Calculations on CsHgI3 [Pmm2] with HSE06 with spin-orbit coupling yield a HSE06 band gap including spin-orbit coupling of 1.97 eV, a HSE06 spin-splitting energy ΔE at the VBM of 13 meV, a Rashba parameter at the valence band maximum (HSE06) of 0.48 eV Å, a HSE06 share of the spin texture along one axis near the VBM of 100 %, a HSE06 overall share of valence-band-edge spins along a single axis of 100 % and a HSE06 spin splitting at the conduction band minimum of 11 meV.
With HSE06 with spin-orbit coupling, we obtain for Cs2HfCl6 [P-3m1] a HSE06 band gap including spin-orbit coupling of 5.47 eV, a HSE06 spin-splitting energy ΔE at the VBM of 0.000 meV, a Rashba parameter at the valence band maximum (HSE06) of 0.00 eV Å, a HSE06 spin splitting at the conduction band minimum of 0.000 meV, a CBM Rashba splitting coefficient calculated with HSE06 of 0.00 eV Å and a valley splitting at the valence band maximum (HSE06) of 0.000 meV. Experiment gives Cs2HfCl6 (Fm-3m) an optical gap of 5.6 eV (powder, photoluminescence excitation maximum of the intrinsic 375 nm emission).
With HSE06 with spin-orbit coupling, we obtain for Ga2Te11(NH2)2 [P1] a HSE06 band gap including spin-orbit coupling of 1.05 eV, a HSE06 spin-splitting energy ΔE at the VBM of 165 meV, a HSE06 spin splitting at the conduction band minimum of 68 meV, a valley splitting at the valence band maximum (HSE06) of 165 meV and an offset of the smallest direct gap above the band gap from the HSE06 hybrid functional with spin-orbit interaction of 0.16 eV.
Calculations on LaO₂Tl [R3m, rhombohedral] with HSE06 with spin-orbit coupling yield a HSE06 band gap including spin-orbit coupling of 2.86 eV, a HSE06 spin-splitting energy ΔE at the VBM of 2 meV, a Rashba parameter at the valence band maximum (HSE06) of 0.13 eV Å, a HSE06 share of the spin texture along one axis near the VBM of 87 %, a HSE06 overall share of valence-band-edge spins along a single axis of 50 % and a HSE06 spin splitting at the conduction band minimum of 2 meV.
Calculations on Cs₂GeI₆Sn [Amm2, orthorhombic] with HSE06 with spin-orbit coupling yield a HSE06 band gap including spin-orbit coupling of 0.39 eV, a HSE06 spin-splitting energy ΔE at the VBM of 5 meV, a Rashba parameter at the valence band maximum (HSE06) of 0.59 eV Å, a HSE06 share of the spin texture along one axis near the VBM of 76 %, a HSE06 overall share of valence-band-edge spins along a single axis of 76 % and a HSE06 spin splitting at the conduction band minimum of 61 meV. Experimentally, Cs2GeI6Sn (alloy, R3m) has a band gap of 1.5 eV (film, optical absorption).